First-principles data

TaNS [R-3m] by r²SCAN+rVV10 -> volume 15.5 Å³/atom
(HF)3(NF3) [P1] by r²SCAN+rVV10 -> volume 11.2 Å³/atom
LiSnP [P4/nmm] by DFT-r2SCAN -> volume 19.3 Å³/atom
spinel HgAl2S4 by DFT-r2SCAN -> volume 19.6 Å³/atom; vs expt.: HgAl2S4 (I-4): volume = 22.07 Å³/atom (diffraction)
KLaS2 [R-3m] by DFT-r2SCAN -> volume 29.2 Å³/atom; vs expt.: volume = 28.79 Å³/atom (300 K, diffraction)
Na3MoN3 [Cc] by DFT-r2SCAN -> volume 15.1 Å³/atom
Ca2Pt2Si [Fdd2] by DFT-r2SCAN -> volume 20.9 Å³/atom
Na6MgO4 [P63mc] by DFT-r2SCAN -> volume 13.1 Å³/atom
Na3Tl2 [R-3m] by DFT-r2SCAN -> volume 26.9 Å³/atom
RbRhSe2 [R-3m] by r²SCAN+rVV10 -> volume 23.7 Å³/atom
Zr3Ru3SiP2 [P-62m] by DFT-r2SCAN -> volume 15.4 Å³/atom
CsKHfCl6 [P-43m] by DFT-r2SCAN -> volume 30.1 Å³/atom